Computed values

Th5Sn3 (P63/mcm) by DFT-r2SCAN -> B0 76 GPa
Sr2GeI6 (R-3m) by r²SCAN+rVV10 -> calculated band gap Eg 1.91 eV
Pt4Cu3 (R3) by DFT-r2SCAN (remark: metallic, and in good metals electrons carry most of the heat) -> Pugh's ratio B/G 3.51, longitudinal sound velocity 4.29 km/s, transverse elastic wave velocity vt 1.95 km/s, mean sound velocity vm 2.20 km/s, Debye temp. 272 K, glass limit of κ_lat 0.79 W/mK
Pr2Zn6Ge3 (P-62m) by DFT-r2SCAN -> atomic volume 18.8 A^3/atom [measured: volume 18.90 Å³/atom (diffraction)]
NaTlRuF6 (P312) by DFT-r2SCAN -> E_VBM − E_VBM(opposite spin) 0.68 eV, E_CBM(opposite spin) − E_CBM 1.66 eV
SrPuCl4 (C2/c) by r²SCAN+rVV10 -> electron density-of-states effective mass 5.5 mₑ, effective density of states at the conduction band edge at 300 K 3.3e+20 cm^-3, ΔE to next CB (same spin) 0.05 eV, ΔE from CBM to opposite-spin CBM 0.56 eV, hole effective mass 49 mₑ, hole density-of-states effective mass 21 mₑ
Fe3Ni5 (Cmmm) by DFT-r2SCAN (remark: metallic, and in good metals electrons carry most of the heat) -> Pugh's ratio B/G 2.17, longitudinal sound velocity 6.12 km/s, transverse elastic wave velocity vt 3.27 km/s, mean sound velocity vm 3.65 km/s, Debye temp. 489 K, glass limit of κ_lat 1.4 W/mK
AgSn2Sb (R-3m) by r²SCAN+rVV10 (remark: metallic, and in good metals electrons carry most of the heat) -> Pugh's ratio B/G 3.13, longitudinal sound velocity 3.39 km/s, transverse elastic wave velocity vt 1.61 km/s, mean sound velocity vm 1.81 km/s, Debye temp. 182 K, glass limit of κ_lat 0.42 W/mK
ScPtIn5 (P4/mmm) by DFT-r2SCAN (remark: metallic, and in good metals electrons carry most of the heat) -> Pugh's ratio B/G 3.37, longitudinal sound velocity 3.57 km/s, transverse elastic wave velocity vt 1.65 km/s, mean sound velocity vm 1.86 km/s, Debye temp. 196 K, glass limit of κ_lat 0.48 W/mK
V6WCo (Pm-3) by DFT-r2SCAN -> plasma energy 3.65 eV, root-mean-square Fermi velocity 2.51 ×10⁵ m/s, λ × ρ0 9.90 ×10⁻¹⁶ Ω m²
Sc4CoIn (Immm) by DFT-r2SCAN -> atomic volume 21.3 A^3/atom
Zr2CoGa8 (P4/mmm) by DFT-r2SCAN -> mean Bader basin volume V_Bader of Zr 14.7 Å^3, mean Bader basin volume V_Bader of Co 13.4 Å^3, mean Bader basin volume V_Bader of Ga 17.0 Å^3